Calculated properties

CsPd2Br9 [P-6m2], no spin
functional: r2SCAN+rVV10
volume: 38 Å³ per atom

CsSn(OH)3 [No. 146]
functional: r2SCAN+rVV10
volume: 21 Å³ per atom

Ca3FeAs3 [No. 62]
functional: r2SCAN
volume: 24 Å³ per atom

Pd2HgTl [No. 225]
functional: r2SCAN
volume: 18 Å³ per atom

beta-Si3N4
functional: HSE06
volume: 10 Å³ per atom
experiment: volume = 10.42 Å³/atom (diffraction)

Pt2In3 [No. 164]
functional: r2SCAN+rVV10
volume: 20 Å³ per atom

Mg2PtCd [No. 225]
functional: PBE
volume: 18 Å³ per atom

Sr2Au [No. 139]
functional: PBE
volume: 36 Å³ per atom

CaTl2Bi2Se2 [No. 166]
functional: r2SCAN+rVV10
volume: 32 Å³ per atom

Na2BH4 [No. 11]
functional: r2SCAN
volume: 14 Å³ per atom

GaReNCl7 [No. 8]
functional: rev-vdW-DF2
volume: 26 Å³ per atom

Zn(NO3)2 [No. 148]
functional: r2SCAN+rVV10
volume: 11 Å³ per atom

Nb4NiSi [No. 97]
functional: r2SCAN
volume: 16 Å³ per atom

Li4SrPt [P6/mmm]
functional: r2SCAN
volume: 20 Å³ per atom

TlRa2TaO6 [No. 225]
functional: r2SCAN
volume: 15 Å³ per atom

Na4CuAuAs2 [Pmma]
functional: r2SCAN+rVV10
volume: 21 Å³ per atom

NaYCo2O4 [No. 123]
functional: r2SCAN
volume: 11 Å³ per atom

LaMg2I7 [No. 12]
functional: HSE06+D3
volume: 34 Å³ per atom

ZnInSbTe [No. 160]
functional: r2SCAN+rVV10
volume: 32 Å³ per atom

Hf2Nb2C3 [No. 166]
functional: r2SCAN
volume: 13 Å³ per atom

Ti2CuBe3 [No. 166]
functional: r2SCAN
volume: 12 Å³ per atom

CsAsS2 [No. 12]
functional: HSE06
volume: 35 Å³ per atom

CuAuCl4 [No. 15]
functional: optB86b-vdW
volume: 24 Å³ per atom

AcF3 [No. 59]
functional: PBEsol
volume: 13 Å³ per atom